Computed values

Compound; Symmetry; Case; Theory; Result; experiment
BeZnGe2As4; I-4; (116) surface; DFT-r2SCAN; surface energy γ 0.9 J/m²; -
Zr5Sb3S; P6_3/mcm, No. 193; (10-12) facet; DFT-PBEsol; surface energy γ 1.3 J/m²; -
InSiTe3; P-31m, No. 162; -; HSE06+D3; mean atomic volume 29 Å³/atom; -
AlGeSe3; P-31m, No. 162; -; optB86b-vdW; mean atomic volume 24 Å³/atom; -
ilmenite-type SnCaO3; -; -; Boltzmann equation in the hybrid HSE06; "lattice thermal conductivity anisotropy ratio κ_max/κ_min at room temperature (BTE, HSE06) 1.46; lowest principal lattice thermal conductivity (LTC) at room temperature from an HSE06 phonon BTE calculation 9.13 W/m-K; mode-averaged phonon linewidth normalized by frequency at room temperature with the HSE06 hybrid functional 1.5 %; orientationally averaged κph at room temperature from the BTE with HSE06 force constants 11.92 W/m-K"; SnCaO3 (Pnma): thermal conductivity 0.0327 W/(cm K) (318.7 K, specimen density 5.08 g/cm3, 0.57% water absorption)
ilmenite-type SnZnO3; -; -; r²SCANh; computed Eg 3.2 eV; band gap 3.7 eV (powder, optical absorption)
HfSe5; Cmcm, No. 63; (041) facet; DFT-r2SCAN; surface energy γ 0.1 J/m²; -
FeCuAg2O4; P2/m, No. 10; gap: HSE06, wavelength: 248, period: 100, width: 30, height: 180; r²SCAN+U with the gap of HSE06, with independent particles; "real part of the film's complex refractive index at 248 nm 2.73; film k at 248 nm 1.58"; -
Al2Mg2S5; P-3m1, No. 164; -; DFT-HSE06; mean atomic volume 21 Å³/atom; -
Ba2NiGa; R3m; gap: HSE06, wavelength: 193, period: 100, width: 30, height: 150; Meep, on PBEsol; "ER of the wire-grid polarizer (WGP) at 193 nm 8.5 dB; 193 nm transmittance as a wire-grid polarizer 21 %"; -
GaNbTi; P6_3/mmc, No. 194; -; DFT-r2SCAN; "ħω_p (r²SCAN) 3.40 eV; r2SCAN square-wire resistivity ρ (w = 8 nm, T = 300 K) 28.0 uOhm cm; Ziman resistivity ρe-ph at T = 77 K (r²SCAN) 3.05 uOhm cm; Drude mean free time of electrons at room temperature from the r2SCAN functional 15.7 fs; phonon-limited (1/ρ)(dρ/dT) at room temperature from r2SCAN 0.381 % per K; maximum-to-minimum directional resistivity ratio 1.98"; -
chalcopyrite GaCuSe2; I-42d, No. 122; temperature: 300, mass of: Cu, mass: 6.9; Boltzmann equation in r²SCAN, with Cu's mass set to 6.9; "off-diagonal share of the phonon thermal conductivity at room temperature from r2SCAN Boltzmann transport with one atomic species assigned a different mass 0.52 %; four-phonon scattering fraction for heat-carrying modes at room temperature from the Boltzmann transport equation with r2SCAN and an altered atomic mass for one element 13.7 %; κ-weighted median phonon MFP at room temperature with mass substitution on one element (Boltzmann transport, r2SCAN meta-GGA) 703.0 nm; a-axis lattice thermal conductivity κ_lat at room temperature with mass substitution on one element (r2SCAN, phonon BTE) 26.46 W/m-K; κl,b (300 K, BTE, r2SCAN, mass substitution on one element) 26.46 W/m-K; c-axis lattice thermal conductivity at room temperature from the Boltzmann transport equation in r2SCAN with the atomic mass of one element altered 27.28 W/m-K"; -